Q: What does MACE-MPA-0 (machine-learned potential) give for SnSi2O6 [C222] (+1.2% uniaxial strain along [010])?
A: The volume is 16.5 Å3/atom.

When SiC (F-43m) is measured, the smallest direct gap is 6.0 eV (3C, 298 K).
Task: estimate the HSE06@PBE result for 3C-silicon carbide.
Answer: computed minimum vertical band gap 5.786 eV

As measured, NiAl (Pm-3m) has a volume of 11.96 Å³/atom (diffraction).
Q: What does DFT-PBE give for CsCl-type nickel monoaluminide?
A: The volume is 12.1 Å3/atom.

Q: What does DFT (LDA) give for Co1 Ge1 H3 [Cmcm, #63] (at the lattice parameters of CoSnH₃)?
A: The computed bandgap is 0.00 eV.

Q: What does PET-OMAD-S (machine-learned potential) give for ordered Ge₀.₅Si₀.₅O₂ [Cmmm, #65] ((001) in-plane biaxial strain of +0.8%)?
A: The strain energy is 1.462 meV per atom and the average in-plane stress (σxx + σyy)/2 (tensile > 0) is 3.333 GPa.

Task: estimate the DFT-PBE result for Mg2 O3 Zn1 [P3̄m1, #164] (-2.4% (0001) biaxial strain, out-of-plane dimension fixed).
Answer: mean clamped-ion dielectric constant 3.646, long-wavelength refractive index n∞ averaged over polarisation directions 1.909 and birefringence (ne − no) -0.003

Q: What does TPSS give for Cl2 Cu2 Ge1 P2 [Fmm2, #42] (remark: doubtful: it includes the strain energy of another functional's geometry)?
A: The enthalpy of formation is -0.05 eV/atom.

Q: What does DFT (LDA) give for TiCoCl6 [R3]?
A: The enthalpy of formation is -1.37 eV/atom.

Task: estimate the SevenNet-l3i5+D3(BJ) (machine-learned potential) result for SnSi4C5 [R3m].
Answer: elastic modulus C44 96.49 GPa, isotropic Poisson ratio (VRH) 0.278, Vickers hardness predicted by an empirical model 17.08 GPa, vL (polycrystal) 9.312 km/s, transverse elastic wave velocity in the polycrystal 5.161 km/s and Debye temperature ΘD from the average sound velocity 760.9 K

Task: estimate the DFT-PBEsol result for RhCu [P-6m2] (+2% biaxial strain in the (0001) plane).
Answer: density of states within about 0.2 eV of the Fermi energy 1.411 states/eV per atom, average Fermi velocity 2.685 10⁵ m/s, spin polarization around the Fermi energy -15.88 %, largest local spin magnetic moment μ_spin 0.262 μ_B, strain energy 12.09 meV per atom and average in-plane stress (σxx + σyy)/2 (tensile > 0) 7.649 GPa

Q: What does DFT-PBE give for C1 Nb2 Si1 [Pmmn, #59] (12 GPa)?
A: The a-axis length is 3.062 Å, the b-axis length is 4.692 Å, the c-axis lattice parameter is 7.504 Å, the mass density is 6.960 g/cm3 and the average distance from each atom to its closest neighbor is 2.221 Å.

Task: estimate the PBE0@PBE result for ordered InTe₀.₅Se₀.₅ [Cm, #8] ([001], [010] shear strain component = +1.12%).
Answer: computed minimum vertical band gap 1.445 eV

Q: What does MACE-MPA-0 (machine-learned potential) give for Fe1 Ni1 Pd1 [Imm2, #44] (-1% [010] uniaxial strain)?
A: The volume is 13.0 Å3/atom.

Q: What does mBJ give for PbTiO2Se [P4mm]?
A: The computed minimum vertical band gap is 1.367 eV.

Q: What does DFT-PBEsol give for a sheet of Ge2MoCrTe6 (+2% biaxial strain in its plane)?
A: The valence band maximum below the vacuum level is 5.08 eV.

Q: What does PBE+D3(BJ) give for ordered WSe₁.₂₅Te₀.₇₅ [P3m1, #156] (-0.5% [11̄00] uniaxial strain)?
A: The volume is 21.3 Å3/atom.

Task: estimate the DFT-PBEsol result for ordered PbZr₀.₅Ti₀.₅O₃ [Amm2, #38] (remark: without LO-TO splitting).
Answer: highest Γ-point phonon frequency 786 cm⁻¹

Task: estimate the PET-MAD-S 1.6 (machine-learned potential) result for NaCl-type silver chloride (+1% (001) biaxial strain, out-of-plane dimension fixed).
Answer: strain energy 1.306 meV per atom and average in-plane stress (σxx + σyy)/2 (tensile > 0) 0.951 GPa

Q: What does MACE-MPA-0+D3(BJ) (machine-learned potential) give for ordered In₀.₂₅Ga₀.₇₅P₀.₂₅As₀.₇₅ [Pm, #6] (-0.75% [010] uniaxial strain)?
A: The strain energy is 0.350 meV per atom and the axial stress under uniaxial loading (tensile positive) is -0.637 GPa.

Task: estimate the DFT-PBE result for barium antimonate [P3̄1m, #162] ((0001) in-plane biaxial strain of +2.4%).
Answer: computed minimum vertical band gap 2.562 eV

Task: estimate the DFT (r2SCAN) result for lithium hexafluoroarsenate [R3̄, #148].
Answer: volume 11.6 Å3/atom

Task: estimate the DFT-PBEsol result for Al1 La2 O6 Y1 [P4/mmm, #123] (at the lattice parameters of La₂ScAlO₆).
Answer: average distance from each atom to its closest neighbor 2.045 Å and mean bond length between the Y site and its 6 nearest neighbours 2.014 Å

Task: estimate the MACE-MPA-0 (machine-learned potential) result for ordered Hf₀.₂₅Ti₀.₇₅Se₂ [Cmmm, #65] (remark: without LO-TO splitting).
Answer: highest Γ-point phonon frequency 190 cm⁻¹

Q: What does HSE06@PBE give for ordered GaSe₀.₅S₀.₅ [P6₃mc, #186] ((0001) in-plane biaxial strain of -0.75%)?
A: The computed bandgap is 2.00 eV.

Q: What does MEAM (force field) give for rock-salt titanium carbide [Fm3̄m, #225] (+2% [001] uniaxial strain)?
A: The strain energy is 6.233 meV per atom and the axial stress under uniaxial loading (tensile positive) is 9.049 GPa.

Task: estimate the DFT (r2SCAN) result for P1 W3 [I4̄2m, #121].
Answer: volume 14.5 Å3/atom

Task: estimate the PET-OMat-S+D3(BJ) (machine-learned potential) result for Br12 Cd1 Cs4 Pb3 [Im3̄m, #229] ((001) in-plane biaxial strain of +2.4%).
Answer: volume 41.2 Å3/atom

Task: estimate the SevenNet-0 (machine-learned potential) result for Hf1 Ni1 Si1 [F4̄3m, #216] (remark: without LO-TO splitting).
Answer: highest Γ-point phonon frequency 262 cm⁻¹

Q: What does PBE+D3(BJ) give for ordered Hf₀.₂Ti₀.₈Se₂ [P3̄m1, #164] ((0001) in-plane biaxial strain of -1.2%)?
A: The volume is 20.8 Å3/atom.

Task: estimate the DFT-PBE result for ordered In₀.₅Ga₀.₅N [P4̄m2, #115] (-3% (001) biaxial strain, out-of-plane dimension fixed) (remark: without LO-TO splitting).
Answer: highest Γ-point phonon frequency 649 cm⁻¹

Q: What does DFT (r2SCAN) give for Ge4 Ni2 Pd1 Pt1 [Pm, #6] ((001) in-plane biaxial strain of +1%)?
A: The a-axis length is 5.596 Å, the b-axis length is 3.598 Å, the c-axis lattice parameter is 5.974 Å, the mass density is 9.794 g/cm3, the average distance from each atom to its closest neighbor is 2.423 Å and the minimum first-shell coordination distance d_min of Pt is 2.415 Å.

Task: estimate the DFT-PBE result for zinc-blende AlAs [F-43m].
Answer: harmonic average of the effective mass of holes over crystal directions 0.239 m0